First-principles data

When BAs (F-43m) is measured, the smallest direct gap is 4.12 eV (298 K, ellipsometry). Within DFT-PBEsol, cubic BAs (No. 216) is found to have a calculated smallest direct gap of 3.25 eV.

Experiment gives Si (Fd-3m) a band gap of 1.1 eV (bulk). diamond cubic Si (Fd-3m) was studied in DFT-HSE06, where its calculated energy band gap equals 1.14 eV.

cubic spinel CdIn2O4 (at the r2SCAN geometry) was studied in DD-r2SCANH with spin-orbit coupling, where its calculated smallest direct gap equals 3.47 eV.

In the lab, LiBO2 (P21/c) shows a = 5.853, b = 4.346 Å (monoclinic, infinite BO2 chains, single crystal, P2_1/c setting, single-crystal XRD, on the paper's own axes). Within BEEF-vdW, LiBO2 (No. 14) is found to have a unit-cell edge length a of 5.687 Å, a b of 4.403 Å, a c-axis lattice parameter of 6.703 Å and a unit-cell angle β of 109.35 °.

Within r2SCAN+rVV10, EuMnO3 (Pnma) is found to have an energy required to separate the solid into free neutral atoms of 5.72 eV per atom.

1T-TiS2 (P-3m1) was studied in PBE0, where its calculated smallest direct gap equals 1.78 eV.

As measured, CuCl (F-43m) has a zone-centre TO phonon of 172 cm⁻¹ (zincblende, probably at 40 K, Raman). zinc-blende CuCl (F-43m) was studied in DFT-r2SCAN, where its transverse optical phonon frequency at the Γ point equals 156 cm^-1.

Within r2SCAN+rVV10, Sc5Ge3 (No. 193) is found to have a volume per atom of 19.9 Å³ per atom.

When Sb2O5 (C2/c) is measured, the volume is 11.37 Å³/atom (diffraction). Sb2O5 (No. 15) was studied in BEEF-vdW, where its volume per atom equals 12.2 Å³ per atom.

When K2Mg(CO3)2 (R-3m) is measured, a = 5.155, c = 17.31 Å (298 K, synchrotron powder XRD). Within vdW-DF3-opt2, K2Mg(CO3)2 (R-3m) is found to have a unit-cell edge length a of 5.166 Å and a c-axis lattice parameter of 17.008 Å.

Experimentally, CsPbI3 (Pnma) has a formation enthalpy of -538.9 kJ/mol (solution calorimetry in DMSO). Within DFT-PBEsol, yellow-phase CsPbI3 is found to have a ΔHf of -1.02 eV per atom.

When BiCdO2Cl (P21/m) is measured, the volume is 18.65 Å³/atom (293 K, diffraction). BiCdO2Cl (No. 11) was studied in vdW-DF2, where its volume per atom equals 21.3 Å³ per atom.

Within AM05, NaAsS2 (No. 14) is found to have a unit-cell edge length a of 5.960 Å, a b of 11.650 Å, a c-axis lattice parameter of 5.562 Å and a unit-cell angle β of 89.55 °.

In experiments on RbBr (Fm-3m), the formation enthalpy is -394.6 kJ/mol, or -2.045 eV/atom (cubic, 298 K). rock-salt RbBr (Fm-3m) was studied in HSE06+D3, where its ΔHf equals -1.97 eV per atom.

Within DFT-r2SCAN, corundum-type Mg4Ta2O9 (No. 165) (remark: the highest polar mode's) is found to have a transverse optical phonon frequency at the Γ point of 766 cm^-1.

As measured, ZnSc2S4 (Fd-3m) has a = 10.483 Å (spinel). ZnSc2S4 (No. 227) was studied in optB86b-vdW, where its unit-cell edge length a equals 10.463 Å.

Within DFT-PBEsol, C15 HfCo2 (Fd-3m) is found to have a Hf spin magnetic moment ms of 0.03 μ_B and a Co spin magnetic moment ms of 0.20 μ_B.

As measured, Li2CO3 (C2/c) has an optical gap of 7.5 eV (roughly, between 7.1 and 7.6 eV by the onset's assumed shape, at 295 K, by reflection electron energy loss spectroscopy). zabuyelite (Li2CO3) (No. 15) was studied in HSEsol, where its calculated smallest direct gap equals 7.35 eV.

Ba2B10O17 (P-1) was studied in r2SCAN+rVV10, where its calculated smallest direct gap equals 6.60 eV.

As measured, SmFeO3 (Pnma) has a volume of 11.64 Å³/atom (296 K, diffraction). Within DFT-HSE06, orthorhombic perovskite SmFeO3 is found to have a volume per atom of 11.6 Å³ per atom.

ZnCr2O4 (Fd-3m) was studied in RPBE, where its Cr spin magnetic moment ms equals 2.39 μ_B.

CaCuP2O7 (No. 14) (at the r2SCAN geometry) was studied in DFT-HSE06 (remark: on the structure from r²SCAN), where its ion-clamped dielectric constant equals 2.83.

Experimentally, LaFeO3 (Pnma) has a = 3.92 Å (perovskite, on the paper's own axes). Within DFT-PBEsol, orthorhombic LaFeO3 (Pnma) is found to have a unit-cell edge length a of 5.390 Å, a b of 7.620 Å and a c-axis lattice parameter of 5.441 Å.

As measured, V2O5 (Pmmn) has a = 11.51, c = 4.37 Å (single crystal, on the paper's own axes). Within MS2, alpha-V2O5 (Pmmn) is found to have a unit-cell edge length a of 3.547 Å, a b of 11.496 Å and a c-axis lattice parameter of 4.409 Å.

Within G0W0 from PBE, foordite (SnNb2O6) (at the r2SCAN geometry) is found to have a calculated smallest direct gap of 3.19 eV.

Measurements on Mg2GeSe4 (Pnma) find a band gap of 2.02 eV (orthorhombic, single crystal). Within B3LYP, olivine-type Mg2GeSe4 is found to have a calculated smallest direct gap of 2.80 eV.

Measurements on Tl2S (R3) find a volume of 28.91 Å³/atom (diffraction). Tl2S (R3) was studied in LAK (remark: it relaxed far from the starting structure), where its volume per atom equals 35.1 Å³ per atom.

In experiments on SrB4O7 (Pmn21), the optical gap is 10.33 eV (orthorhombic Pmn21, optical absorption edge). SrB4O7 (No. 31) was studied in DFT-HSE06, where its calculated energy band gap equals 9.18 eV.

In experiments on PbTe (Fm-3m), the cohesive energy is 465 kJ/mol (heats of formation). rock salt PbTe was studied in r2SCAN+rVV10, where its energy required to separate the solid into free neutral atoms equals 3.29 eV per atom.

In experiments on FeTiO3 (R-3), a = 5.09, c = 14.07 Å (ilmenite). Within DFT-r2SCAN, ilmenite FeTiO3 (No. 148) is found to have a unit-cell edge length a of 5.084 Å and a c-axis lattice parameter of 13.755 Å.

When HgIn2Se4 (I-4) is measured, the band gap is 1.45 eV. defect chalcopyrite HgIn2Se4 was studied in HSE06+D3, where its calculated energy band gap equals 1.47 eV.

In the lab, NiAl (Pm-3m) shows a formation enthalpy of -118 kJ/mol (ordered). B2 NiAl was studied in BEEF-vdW, with its ensemble's spread, where its ΔHf equals -0.66 eV per atom.